tetragonal ZrHfSn2O6 (P4/mmm, No. 123) by LAK (remark: doubtful: it includes the strain energy of another functional's geometry) -> ΔEf -2.6 eV atom⁻¹
cubic PdMn (Pm-3m, No. 221) by PBE (remark: not the ground state) -> DOS within ~0.2 eV of EF 0.517 states/eV per atom, average Fermi velocity 6.459 10⁵ m/s, largest atomic spin magnetic moment 4.339 Bohr magnetons; vs expt.: PdMn (P4/mmm): ordered moment 4.4 μB (for Mn, neutron diffraction)
Hf3SnS8 (P-3m1), +3% biaxial strain in the (0001) plane by GLLB-SC -> hole effective mass mh* harmonically averaged over directions 0.746 m0
orthorhombic AlGa4As5 (Imm2, No. 44), uniaxial [010] strain of +2.25%, laterally clamped by r²SCAN -> average nearest-neighbor distance ⟨dNN⟩ 2.464 angstrom, min. Al–1NN distance 2.461 angstrom, distance from Al to its farthest first-shell neighbor 2.483 angstrom
rutile SnO2 (P42/mnm), at 5 GPa by PBEsol -> modulus of rigidity (Hill average) 87.00 GPa, Hill-averaged Young's modulus 230.1 GPa, elastic stiffness constant C11 249.5 GPa, elastic stiffness constant C12 195.4 GPa, elastic stiffness constant C13 164.5 GPa; vs expt.: SnO2 (P42/mnm) at ambient pressure: Young's modulus 263 GPa (298 K), C13 155.5 GPa (single crystal); SnO2 (cassiterite (rutile structure), P42/mnm) at ambient pressure: C11 261.7 GPa (298 K), C12 177.2 GPa (298 K); SnO2 (rutile, P42/mnm) at ambient pressure: shear modulus 101.67 GPa (298 K, Hill average from single-crystal constants, ultrasonic pulse)
trigonal GaYN2 (P3m1, No. 156) by PBEsol (remark: without LO-TO splitting) -> highest-frequency Γ mode without LO–TO splitting 629 cm^-1
SiGe (Pmma), +2.4% biaxial strain in the (100) plane by PBEsol -> volume 22 A^3/atom
hcp Re (P63/mmc) by r²SCAN -> volume 15 A^3/atom; vs expt.: volume 14.71 Å³/atom (diffraction)
rhombohedral FeY2NaO6 (R-3, No. 148), -1.5% axial strain in the [0001] direction by PET-OMat-S (machine-learned potential) -> volume 12 A^3/atom
orthorhombic NbTaN2 (Imm2, No. 44) by PET-OMat-S (machine-learned potential) -> lowest optical phonon frequency at Γ (imaginary shown as negative) 176.8 cm^-1
hcp Ir (P63/mmc) by PBEsol (remark: without LO-TO splitting) -> highest-frequency Γ mode without LO–TO splitting 215 cm^-1
In4Te2SeS, two-dimensional crystal, +1.5% uniaxial strain along the shortest lattice vector by PBE -> strain energy per atom 0.833 meV/atom, 2D uniaxial stress σ (positive in tension) 0.622 N/m
tetragonal MoHfSr3O7 (I4mm, No. 107) by PBE -> calculated density 6.258 g cm⁻³, average nearest-neighbor distance ⟨dNN⟩ 2.173 angstrom, unit-cell edge length a 4.052 angstrom, c lattice constant 20.99 angstrom, Hf-site bond length averaged over the 6 nearest neighbours 2.050 angstrom
tetragonal Al6GaSb7 (I-4m2, No. 119), ε_biax = +1% in the (001) plane by PBEsol -> unit-cell edge length a 4.406 angstrom, c lattice constant 42.59 angstrom, calculated density 4.354 g cm⁻³, average nearest-neighbor distance ⟨dNN⟩ 2.676 angstrom, min. Sb–1NN distance 2.667 angstrom, distance from Sb to its farthest first-shell neighbor 2.679 angstrom
orthorhombic P2Se5 (Fdd2, No. 43), ε_biax = -1.2% in the (100) plane by PBEsol -> electron effective mass 0.54 m0
tetragonal GaSc5Y2N8 (P4/mmm, No. 123) by r²SCAN -> lowest optical phonon frequency at Γ (imaginary shown as negative) -167.8 cm^-1